DFT results

| Compound | Symmetry | System | Method | Remark | Computed band-gap energy [eV] | experiment |
|---|---|---|---|---|---|---|
| WMo2S5Te | Cm, monoclinic | 2D sheet, 1 layer | r2SCAN | - | 1.67 | - |
| ScAuAg | P4/nmm | (100) surface, 7.0 Å film | mTASK | - | 0.00 | - |
| NiPtBi2 | P-3m1, trigonal | - | WC | - | 0.00 | - |
| UCuAs2 | P4/nmm, tetragonal | - | LDA | - | 0.00 | - |
| Pt7Ag2 | P-31m, trigonal | (0001) surface, 13.8 Å film | HSE06 | - | 0.00 | - |
| HfZr2TiTe8 | P2/m, monoclinic | - | r²SCAN+SOC | - | 0.00 | - |
| Ga-III | - | (101) surface, 9.5 Å film | r2SCAN | - | 0.00 | bulk Ga (Cmce): band gap 0 eV (a metal, no gap) |
| ilmenite NiTiO3 | - | (11-20) surface, 7.5 Å film | r²SCAN+rVV10 | not the ground state | 1.51 | - |
| TiW2Mn | F-43m, cubic | - | BLYP | - | 0.00 | - |
| CaLa2Ir | R-3m, rhombohedral | (11-20) surface, 8.3 Å film | HSE06 | - | 0.00 | - |
| Ta2WMoP4 | P-6m2, hexagonal | (11-20) surface, 8.1 Å film | HISS | - | 0.00 | - |
| AgAlS2O8 | C2/m | - | r2SCAN | - | 4.07 | - |
| Mg4ScZn5 | P4/mmm | - | HISS | - | 0.00 | - |
| Ta4Co5 | - | (100) slab, about 12 Å thick ({110} on the underlying cubic axes), with Ru for the outermost Co | r2SCAN | - | 0.00 | - |
| VMnS4 | P-1, triclinic | - | rVV10 | doubtful | 0.00 | - |
| TaGe | F-43m | - | HSE06 | - | 0.00 | - |
| AgAl | Pmmn, orthorhombic | (001) surface, 4.7 Å film | TM | - | 0.00 | - |
| Zr3N4 | R-3m, rhombohedral | (11-20) surface, 5.1 Å film | HSE06 | - | 1.52 | bulk Zr3N4 (phase not stated): band gap 2.2 eV (approximate value) |
| Ag4Al3 | Cm, monoclinic | (010) surface, 7.4 Å film | PBEsol | - | 0.00 | - |
| Co2ZnSi | Fm-3m, cubic | - | r2SCAN | - | 0.00 | - |
| CuBiO3 | - | (100) film, about 10 Å thick (on the ordered crystal's own axes), with Sb for the outermost Bi | HSE06 | - | 0.00 | - |
| PtPd3Te8 | P-3m1, trigonal | - | HSE06 | - | 0.00 | - |
| CaAg2SnS4 | I-42m, tetragonal | - | sX-LDA | - | 1.91 | - |
| SrLa3Pd4As4 | C2/m, monoclinic | - | HSE06 | - | 0.00 | - |
| MgYPd | - | (001) film, about 13 Å thick (on the ordered crystal's own axes), with Lu for the outermost Y | HSE06 | - | 0.00 | - |
| Ni4ZnO5 | - | (001) slab, about 7 Å thick ({110} on the underlying cubic axes), with Co for the outermost Ni | HSE06 | doubtful | 1.16 | - |
| Hf3CSb | Cmcm, orthorhombic | (100) surface, 5.2 Å film | HSE06 | - | 0.00 | - |
| Ag2Cd3HgAl2S8 | Pm | - | PBE0 | - | 2.56 | - |
| PdF3 | P321, trigonal | (10-10) surface, 10.9 Å film | HSE06 | - | 0.00 | - |
| BaS3 | Aea2, orthorhombic | (100) surface, 6.8 Å film | HSE06 | - | 2.29 | BaS3 (P-421m): band gap 2.51 eV (nanostructure, diffuse reflectance) |
| FeCo4Pt | P6/mmm | - | HSE06 | - | 0.00 | - |
| Hf5TiSi4 | P4/m | - | PBEsol+DMFT | - | 0.00 | - |